First-principles data

MACE-MPA-0+D3(BJ) (machine-learned potential) gives BaBi2O4 (C2/m) (at 3 GPa) (remark: without LO-TO splitting) a highest optical phonon frequency at Γ of 643 1/cm.
r2SCAN meta-GGA gives ZnRh2In (Fm-3m, no. 225) a mass density of 10.76 g cm⁻³, a mean nearest-neighbour (NN) spacing of 2.685 Å, a lattice constant a of 6.200 Å and an average nearest-neighbor distance at the 8-coordinate Zn site of 2.685 Å.
DFT (PBEsol) gives In2TaAsO8 (Cmmm) a K_0 of 188 GPa.
GFN1-xTB (tight binding) predicts that TiMoS4 (R3m) (remark: doubtful: it relaxed to a cell whose proportions differ from the given one's by over 8%) has a lowest optical phonon frequency at Γ (imaginary shown as negative) of 21.68 1/cm.
SCAN gives Ga2TeSe (R3m, no. 160) (+3% equibiaxial strain in (0001)) a theoretical band gap E_g of 0.5 eV. Experiment gives GaTe0.5Se0.5 (alloy, monoclinic, C2/m) a band gap of 1.8 eV (nanostructure, photoluminescence).
PET-OMat-S (machine-learned potential) gives Sc3ZrCu2 (P4/mmm, no. 123) a highest Γ-point phonon frequency of the simulation cell of 237.3 1/cm.
r2SCAN meta-GGA predicts that GeSe2O6 (P21/c, no. 14) has a min. O–1NN distance of 1.710 Å and a distance from O to its farthest first-shell neighbor of 1.899 Å.
HSE06 hybrid DFT gives TaMoSe2Te2 (P3m1, no. 156) (+1.6% equibiaxial strain in (0001)) a DOS within ~0.2 eV of E_F of 0.389 states/eV per atom.
PET-MAD-S 1.6 (machine-learned potential) gives Ta4W2Mo3 (P-3m1, no. 164) a lowest optical phonon frequency at Γ (imaginary shown as negative) of 79.71 1/cm.
HSEsol gives Ca3PN3 (P4/mmm, no. 123) a lowest optical phonon frequency at Γ (imaginary shown as negative) of -621.8 1/cm.
DFT (PBEsol) gives Pd2In (R3m, no. 160) a mean atomic volume of 17 Å³/atom.
r2SCAN meta-GGA gives BaCu2O4 (I41/a, no. 88) a mass density of 5.868 g cm⁻³, a mean nearest-neighbour (NN) spacing of 1.957 Å, a lattice constant a of 6.270 Å, a lattice constant c of 9.457 Å and an average nearest-neighbor distance at the 8-coordinate Ba site of 2.729 Å.